silicon phosphide (#166), ε$_{biax}$ = -2% in the (0001) plane
functional: rev-vdW-DF2
volume: 20 A^3/atom
lab value: unstrained SiP (Cmc21): volume = 20.64 Å³/atom (293 K, diffraction)

WCdCa<sub>2</sub>O<sub>6</sub> (R3, rhombohedral)
functional: CHGNet 0.3.0+D3(BJ) (machine-learned potential)
volume: 13 A^3/atom